With DFT (LDA), we obtain for cubic SrHfO3 in Pm-3m (remark: without LO-TO splitting) a highest zone-center phonon frequency of 622 cm⁻¹.
With DFT (r2SCAN), we obtain for Li2AuP in P63/mmc (remark: without LO-TO splitting) a highest zone-center phonon frequency of 433 cm⁻¹.
Calculations on Hf2TiNbO8 in P2 with CHGNet 0.3.0 (machine-learned potential) (remark: without LO-TO splitting) yield a highest zone-center phonon frequency of 665 cm⁻¹.
Calculations on Mn3Co2NiSi6 in Cmmm with MACE-MPA-0 (machine-learned potential) (remark: without LO-TO splitting) yield a highest zone-center phonon frequency of 408 cm⁻¹.
With DFT (PBE), we obtain for rock-salt LaP (ε_biax = -1.2% in the (001) plane) (remark: without LO-TO splitting) a highest zone-center phonon frequency of 178 cm⁻¹.
With DFT (LDA), we obtain for pyrite-type MgO2 (ε_biax = +0.5% in the (110) plane) (remark: without LO-TO splitting) a highest zone-center phonon frequency of 926 cm⁻¹.
With DFT (PBEsol), we obtain for ZrTiO4 in I-4m2 (ε_biax = +1% in the (001) plane) (remark: without LO-TO splitting) a highest zone-center phonon frequency of 638 cm⁻¹. Measurements on unstrained ZrTiO4 (alloy, Pbcn) find a highest zone-centre phonon of 799 cm⁻¹ (Raman spectroscopy).
With SCC-DFTB (tight binding), we obtain for lonsdaleite Si (under uniaxial strain of -1% in the [1-100] direction) (remark: without LO-TO splitting) a highest zone-center phonon frequency of 510 cm⁻¹. When unstrained Si (4-layer polytype, P63/mmc) is measured, the highest zone-centre phonon is 516 cm⁻¹ (powder, Raman at room temperature).
With SevenNet-l3i5 (machine-learned potential), we obtain for Ni4AuAgSn4 in Pm (remark: without LO-TO splitting) a highest zone-center phonon frequency of 218 cm⁻¹.
Calculations on Al3Ga3P2As4 in Cm with PET-OMat-S (machine-learned potential) (remark: without LO-TO splitting) yield a highest zone-center phonon frequency of 411 cm⁻¹.
Calculations on TiMoAlC in P-3m1 with PET-OMat-S (machine-learned potential) (remark: without LO-TO splitting) yield a highest zone-center phonon frequency of 655 cm⁻¹.
With DFT (LDA), we obtain for V2CN in P4/mmm (-1.6% biaxial strain in the (110) plane) (remark: without LO-TO splitting) a highest zone-center phonon frequency of 684 cm⁻¹.
Calculations on Ge2Sn9C in P3m1 with GFN1-xTB (tight binding) (remark: without LO-TO splitting) yield a highest zone-center phonon frequency of 544 cm⁻¹.
With PET-OMat-S (machine-learned potential), we obtain for Ga2NP in P3m1 (remark: without LO-TO splitting) a highest zone-center phonon frequency of 532 cm⁻¹.
With DFT (r2SCAN), we obtain for hexagonal CrSi2 (under uniaxial strain of -2.4% in the [0001] direction) (remark: without LO-TO splitting) a highest zone-center phonon frequency of 512 cm⁻¹. When CrSi2 (P6222) is measured, the highest zone-centre phonon is 456 cm⁻¹ (the highest Raman-active mode, at 295 K, by Raman spectroscopy, on a single crystal).
With DFT (PBEsol), we obtain for TaP in P63/mmc (remark: without LO-TO splitting) a highest zone-center phonon frequency of 431 cm⁻¹. As measured, TaP (non-centrosymmetric body-centred tetragonal (NbAs type), I41md) has a highest zone-centre phonon of 410.9 cm⁻¹ (single crystal, 300 K, polarized micro-Raman).
With rVV10, we obtain for WSe3 in Pm-3m (remark: without LO-TO splitting) a highest zone-center phonon frequency of 213 cm⁻¹.
Calculations on CuAu-type InGaAs2 (ε_biax = +0.75% in the (001) plane) with PET-MAD-S 1.6 (machine-learned potential) (remark: without LO-TO splitting) yield a highest zone-center phonon frequency of 237 cm⁻¹.
Calculations on alpha-B ([1-100]–[0001] shear strain: +3.6%) with DFT (PBEsol) (remark: without LO-TO splitting) yield a highest zone-center phonon frequency of 1196 cm⁻¹.
With PET-OMat-S (machine-learned potential), we obtain for Pb2HgTe3 in Imm2 (remark: without LO-TO splitting) a highest zone-center phonon frequency of 122 cm⁻¹.
With DFT (PBEsol), we obtain for SrCaAsI in Pmm2 (fixed SrCaPI cell) (remark: without LO-TO splitting) a highest zone-center phonon frequency of 254 cm⁻¹.
With DFT (r2SCAN), we obtain for cubic SrTiO3 in Pm-3m (at a pressure of 4 GPa) (remark: without LO-TO splitting) a highest zone-center phonon frequency of 569 cm⁻¹. As measured, SrTiO3 (cubic perovskite, Pm-3m) at ambient pressure has a highest zone-centre phonon of 546 cm⁻¹ (earlier experimental reports).
Calculations on PbGe4Se5 in I4/mmm with PET-OMat-S (machine-learned potential) (remark: without LO-TO splitting) yield a highest zone-center phonon frequency of 184 cm⁻¹.
With GFN1-xTB (tight binding), we obtain for Si3Ge5 in Pmm2 (ε_biax = -0.75% in the (100) plane) (remark: without LO-TO splitting) a highest zone-center phonon frequency of 415 cm⁻¹.